According to vdW-DF2, Sn$_2$Ta$_2$O$_7$ (Fd$\bar{3}$m) has a lattice constant a of 10.893 Å. In the lab, it shows a = 10.475 Å (pyrochlore, powder).
At the r2SCAN with spin-orbit coupling, by independent particles and with the shift to HSE06's gap, at long wavelengths level, rock-salt rubidium iodide (Fm$\bar{3}$m) (on the r2SCAN+rVV10 structure) shows a refractive index of 1.70 and a birefringence of 0.000. Experimentally, it has a refractive index of 1.647 (single crystal, at 589 nm, 298 K).
At the r2SCAN+D3, Reuss's bound, as under hydrostatic pressure level, Li2B4O7 (I41cd) shows a bulk modulus of 41 GPa.
At the r²SCAN level, mercurous sulfate (Hg$_2$SO$_4$) (P2/c) shows a formation energy of -1.02 eV/atom. As measured, Hg2SO4 (P2/c) has a formation enthalpy of -743.1 kJ/mol (monoclinic, 298 K).
According to PBEsol with Hubbard-I f levels, Li2EuGeS4 (I-42m) (on the r2SCAN structure) (remark: probably, if the other bands' is wider than in PBEsol) has a calculated band gap of 2.50 eV. Experiment gives it a band gap of 2.54 eV (tetragonal).
According to GGA-PBE, CsGeB$_3$O$_7$ (Pna2$_1$) has a volume of 14.7 Å³/atom. In experiments on it, the volume is 13.69 Å³/atom (293 K, diffraction).
At the r2SCAN+rVV10 level, NaInTe2 (I4/mcm) shows a volume of 30.8 Å³/atom. As measured, it has a volume of 31.53 Å³/atom (diffraction).
At the PBE+D3 level, LiSn$_2$As$_2$ (R$\bar{3}$m) shows a lattice constant a of 3.989 Å and a lattice constant c of 24.528 Å.
At the RPBE level, yttrium orthoaluminate (YAlO$_3$) (Pnma) shows a formation energy of -3.10 eV/atom. As measured, YAlO3 (Pnma) has a formation enthalpy of -1813.4 kJ/mol (perovskite, 298 K).
According to r2SCAN0, skutterudite iridium triantimonide has a calculated least direct gap of 1.51 eV.
At the vdW-DF-cx level, perovskite KCuF3 (I4/mcm) (remark: without LO-TO splitting) shows a highest zone-center phonon frequency of 433 cm-1.
According to vdW-DF-cx, Ba2YCu3O7 (Pmmm) has a formation energy of -1.98 eV/atom. In the lab, it shows a formation enthalpy of -2660 kJ/mol (solution calorimetry).